At the PBE level, orthorhombic Ho2SmMn2Si7 in Amm2, #38 shows a lattice parameter a of 4.137 angstrom, a lattice parameter b of 4.069 angstrom and a cell length c of 24.65 angstrom.
According to PBE, Tl3SbI6 in Fm-3m (at 6 GPa) has a lattice parameter a of 11.56 angstrom, a crystallographic density Dx of 6.426 g cm⁻³, an average nearest-neighbor distance ⟨dNN⟩ of 3.107 angstrom and an I-site bond length averaged over the 2 nearest neighbours of 2.891 angstrom.
According to PBE, trigonal Ti3Nb3Al2C4 in P-3m1, #164 has a lattice parameter a of 3.104 angstrom, a cell length c of 18.92 angstrom, a crystallographic density Dx of 5.516 g cm⁻³, an average nearest-neighbor distance ⟨dNN⟩ of 2.270 angstrom, a smallest first-neighbour distance of niobium of 2.165 angstrom and a maximum distance from Nb to its first-shell neighbors of 2.233 angstrom.
According to PBE, orthorhombic ZrPtSi in Pnma, #62 has a lattice parameter a of 6.648 angstrom, a lattice parameter b of 3.926 angstrom, a cell length c of 7.610 angstrom, a crystallographic density Dx of 10.51 g cm⁻³ and an average nearest-neighbor distance ⟨dNN⟩ of 2.589 angstrom. In experiments on ZrPtSi (Pnma), a = 6.597, b = 3.902, c = 7.54 Å (powder XRD, on the paper's own axes).
At the r2SCAN level, orthorhombic YSc2AlN4 in Pmm2, #25 shows a lattice parameter a of 3.186 angstrom, a lattice parameter b of 4.575 angstrom, a cell length c of 6.391 angstrom, a crystallographic density Dx of 4.667 g cm⁻³ and an average nearest-neighbor distance ⟨dNN⟩ of 2.207 angstrom.
At the PBEsol level, tetragonal LaGaAs in I-4m2, #119 shows a lattice parameter a of 4.119 angstrom, a cell length c of 16.24 angstrom, a crystallographic density Dx of 6.837 g cm⁻³, an average nearest-neighbor distance ⟨dNN⟩ of 2.712 angstrom, a smallest first-neighbour distance of arsenic of 2.461 angstrom and a maximum distance from As to its first-shell neighbors of 2.461 angstrom.
According to PBEsol, orthorhombic MgZnO2 in Pmmn, #59 (ε_biax = -2% in the (010) plane) has a lattice parameter a of 2.948 angstrom, a lattice parameter b of 4.322 angstrom, a cell length c of 5.867 angstrom, a crystallographic density Dx of 5.405 g cm⁻³, an average nearest-neighbor distance ⟨dNN⟩ of 2.069 angstrom and a smallest first-neighbour distance of zinc of 2.099 angstrom.
According to PBEsol, face-centered cubic Pt has a lattice parameter a of 3.918 angstrom, a crystallographic density Dx of 21.54 g cm⁻³, an average nearest-neighbor distance ⟨dNN⟩ of 2.771 angstrom, a smallest first-neighbour distance of platinum of 2.771 angstrom and a maximum distance from Pt to its first-shell neighbors of 2.771 angstrom. Measurements on it find a = 3.92 Å (fcc) and a density of 21.45 g/cm³ (pure).
At the PBEsol level, tetragonal In3P2As in I-4m2, #119 shows a lattice parameter a of 4.210 angstrom, a cell length c of 17.81 angstrom, a crystallographic density Dx of 5.063 g cm⁻³ and an average nearest-neighbor distance ⟨dNN⟩ of 2.566 angstrom.
According to PBEsol, hexagonal Pd2Ge in P-62m, #189 (ε_biax = +3% in the (0001) plane) has a lattice parameter a of 6.904 angstrom, a cell length c of 3.215 angstrom, a crystallographic density Dx of 10.71 g cm⁻³, an average nearest-neighbor distance ⟨dNN⟩ of 2.552 angstrom, a smallest first-neighbour distance of germanium of 2.506 angstrom and a maximum distance from Ge to its first-shell neighbors of 2.686 angstrom. Experimentally, unstrained Pd2Ge (Fe2P type, P-62m) has a = 6.712, c = 3.408 Å and a density of 10.69 g/cm³ (X-ray density).
According to r2SCAN, HfNb5N6 in Cmmm has a lattice parameter a of 4.406 angstrom, a lattice parameter b of 13.40 angstrom, a cell length c of 4.433 angstrom, a crystallographic density Dx of 9.227 g cm⁻³ and an average nearest-neighbor distance ⟨dNN⟩ of 2.182 angstrom.
At the PBEsol level, monoclinic AlBN2 in Cm, #8 (ε_biax = +0.8% in the (100) plane) shows a lattice parameter a of 5.637 angstrom, a lattice parameter b of 2.735 angstrom, a cell length c of 4.868 angstrom, a crystallographic density Dx of 3.011 g cm⁻³, an average nearest-neighbor distance ⟨dNN⟩ of 1.592 angstrom and a smallest first-neighbour distance of boron of 1.500 angstrom.
According to PBEsol, Pb7Bi4Se13 in C2/m has a lattice parameter a of 14.00 angstrom, a lattice parameter b of 4.206 angstrom, a cell length c of 23.44 angstrom, a crystallographic density Dx of 8.029 g cm⁻³, an average nearest-neighbor distance ⟨dNN⟩ of 2.890 angstrom and a lattice parameter β (conventional cell) of 96.73 degrees. In experiments on it, a = 13.991, b = 4.262, c = 23.432 Å (300 K, on the paper's own axes) and the density is 8.06 g/cm³ (monoclinic, single crystal, 100 K, calculated from X-ray cell, X-ray diffraction).
According to r2SCAN, rhombohedral Ge7SeTe6 in R3, #146 (ε_biax = -1.2% in the (0001) plane) has a lattice parameter a of 10.84 angstrom, a cell length c of 11.23 angstrom, a crystallographic density Dx of 5.897 g cm⁻³, an average nearest-neighbor distance ⟨dNN⟩ of 2.726 angstrom, a smallest first-neighbour distance of selenium of 2.604 angstrom and a maximum distance from Se to its first-shell neighbors of 2.604 angstrom.
At the r2SCAN level, monoclinic VWSi4 in C2/m, #12 (uniaxial strain ε = +2% along [010]) shows a lattice parameter a of 8.370 angstrom, a lattice parameter b of 3.240 angstrom, a cell length c of 6.263 angstrom, a crystallographic density Dx of 7.319 g cm⁻³, an average nearest-neighbor distance ⟨dNN⟩ of 2.568 angstrom and a smallest first-neighbour distance of tungsten of 2.611 angstrom.
At the rev-vdW-DF2 level, NiI2 in R-3m (at 3 GPa) shows a lattice parameter a of 3.822 angstrom, a cell length c of 18.29 angstrom, a crystallographic density Dx of 6.730 g cm⁻³ and an average nearest-neighbor distance ⟨dNN⟩ of 2.672 angstrom. As measured, NiI2 (CdCl2 type, R-3m) at ambient pressure has a = 3.892 Å. As measured, NiI2 (hexagonal, R-3m) at ambient pressure has a density of 5.83 g/cm³.